Computed values

PbMgSe2 in R-3m by DFT (LDA) -> cell volume per atom 23.7 Å3/atom
Co2PtNiSi4 in Pm by PET-OMat-S (machine-learned potential) -> cell volume per atom 12.8 Å3/atom
BaSrZrSnO6 in P42/mmc by rigid-ion Morse (force field) -> cell volume per atom 14.2 Å3/atom
La2PtO4 in I4/mmm, at 2 GPa by MACE-MPA-0 (machine-learned potential) -> cell volume per atom 15.3 Å3/atom
Ga3AlP2As2 in R3m by DFT-PBE -> cell volume per atom 22.2 Å3/atom
Ga3As2Sb in Cm by DFT-r2SCAN -> cell volume per atom 24.7 Å3/atom
GeSi2O6 in C222, -1% (001) biaxial strain by PET-OMat-S+D3(BJ) (machine-learned potential) -> cell volume per atom 14.6 Å3/atom
gamma′-Fe4C, +2.4% strain applied along the [110] axis by DFT-PBE -> cell volume per atom 10.7 Å3/atom
RhCo2Ni in Pmm2 by vdW-DF-C09 -> cell volume per atom 11.4 Å3/atom
SmPd2Ga2 in I4/mmm, -0.8% strain applied along the [100] axis by MACE-MPA-0 (machine-learned potential) -> cell volume per atom 19.2 Å3/atom; vs lab value: unstrained SmPd2Ga2 (I4/mmm): volume = 18.52 Å³/atom (298 K, diffraction)
Cs2Al2SO3 in R-3m, +1.5% biaxial strain in the (0001) plane by MACE-MPA-0 (machine-learned potential) -> cell volume per atom 21.4 Å3/atom
HfTa3C4 in Pm-3m by vdW-DF-cx -> cell volume per atom 11.3 Å3/atom
A15 Nb3Al in Pm-3n, -1% (110) biaxial strain by DFT-PBEsol -> cell volume per atom 16.9 Å3/atom
BaZrO2 in R3m by PET-MAD-S 1.6 (machine-learned potential) -> cell volume per atom 20.1 Å3/atom
Ge3Si5 in R3m by DFT-r2SCAN -> cell volume per atom 21.0 Å3/atom
SnSi5 in P3m1, -2.4% (0001) biaxial strain by PET-OMAD-S (machine-learned potential) -> cell volume per atom 21.4 Å3/atom
In4PAs3 in Pmm2, +2.4% (001) biaxial strain by PET-MAD-S 1.6 (machine-learned potential) -> cell volume per atom 28.2 Å3/atom
CrTi6C4Al in P-6m2, +1% (0001) biaxial strain by MACE-MPA-0 (machine-learned potential) -> cell volume per atom 12.7 Å3/atom
BaPbSr2Hf4O12 in I4/mmm, +1% biaxial strain in the (001) plane by PET-OMat-S (machine-learned potential) -> cell volume per atom 14.6 Å3/atom
SnSi3Ge4 in Pmm2, -1.5% (001) biaxial strain by DFT-r2SCAN -> cell volume per atom 22.5 Å3/atom
CdMgSSe in P3m1, +1% (11-20) biaxial strain by MACE-MPA-0 (machine-learned potential) -> cell volume per atom 27.0 Å3/atom
Cd2ZnF6 in Immm by rev-vdW-DF2 -> cell volume per atom 12.5 Å3/atom
HfZrNbN3 in P-3m1 by PET-OMat-S (machine-learned potential) -> cell volume per atom 11.6 Å3/atom
simple cubic Sn by DFT-PBE -> cell volume per atom 29.5 Å3/atom; vs lab value: Sn (I41/amd): volume = 27.05 Å³/atom (diffraction)